First-principles data

We ran PBEsol on the Ru3Ga (100) surface in I4/mmm, #139 (5.6 Å thick layer) and found that its E_vac − EF is 4.91 eV.
When the neutral Hg vacancy (V_Hg) in CdHgSTe in R3m, #160 (vs. pure elements, 28 atoms/cell) is calculated with SevenNet-0+D3(BJ) (machine-learned potential), the formation energy is 1.00 eV.
When a sheet of BN in P-6m2 (2 layers) is calculated with AM05 (remark: doubtful: it includes the strain energy of another functional's geometry), the cleavage energy is 0.07 J/m^2.
We ran PBE+D3(BJ) on 4Hb-tantalum(IV) selenide and found that its D(E) averaged from about 0.4 eV below to about 0.4 eV above EF is 0.531 states/eV per atom.
We ran PBEsol on a (10-10)-oriented film of aluminium arsenide (thickness of about 14 Å, with substitution of the outermost As by Sb) and found that its conduction band minimum below the vacuum level is 3.84 eV.
When α-germanium monotelluride is calculated with PBE (remark: doubtful: it includes the strain energy of another functional's geometry), the E_f is -0.07 eV/atom. Experiment gives it a formation enthalpy of -49.6 kJ/mol (at 298 K).
We ran PBEsol+D3(BJ) on the (110) surface of BeZnSe2 in I-42d (9.7 Å film) and found that its calculated direct band gap is 2.558 eV.
When V substituting for Ta in TaW2Si6 in C2/m (1 in 5) is calculated with r2SCAN+D3(BJ)-ATM, the substitution energy E_sub is -0.01 eV.
We ran PET-MAD-S 1.6 (machine-learned potential) on substitutional Zn on the Sn site (Zn_Sn) in Nb6SnPb in Pm-3, #200 (substituted fraction x = 1/4) and found that its substitution energy E_sub is 0.95 eV.
When the (110) surface of WGeSi in I4mm (11.6 Å film) is calculated with revPBE, the D(E) averaged from about 0.2 eV below to about 0.2 eV above EF is 0.609 states/eV per atom.
We ran r2SCAN on 1T-SnSe2 in P-3m1 (remark: doubtful: it includes the strain energy of another functional's geometry) and found that its E_f is -0.42 eV/atom. Experimentally, it has a formation enthalpy of -124.7 kJ/mol, or -0.4308 eV/atom (298 K).
When the delafossite copper indium oxide (11-20) surface in R-3m, #166 (8.4 Å thick layer) is calculated with vdW-DF-cx, the conduction band minimum below the vacuum level is 4.41 eV.
We ran r2SCAN+rVV10 on the face-centered cubic cobalt metal (110) surface (3.7 Å thick layer) (remark: doubtful: it includes the strain energy of another functional's geometry) and found that its surface energy σ is 2.98 J/m^2. Measurements on Co (Fm-3m) find a mean surface energy of 2.282 J/m² (high temperature, near melting point).
When a neutral In-on-As antisite in In4Sb3As in P-43m (32-atom cell, from the pure elements) is calculated with PET-OMAD-S (machine-learned potential), the formation energy is 1.62 eV.
When the neutral Ge vacancy (V_Ge) (site 1 of 3) in Ge3Si3N8 in Pm, #6 (vs. pure elements, 28 atoms/cell) is calculated with r2SCAN (remark: doubtful: it includes the strain energy of another functional's geometry), the formation energy is 8.91 eV.
We ran PBEsol on Cd3Pr in Fm-3m, #225 (remark: not the ground state) and found that its total magnetic moment per atom is 0.60 μB/atom.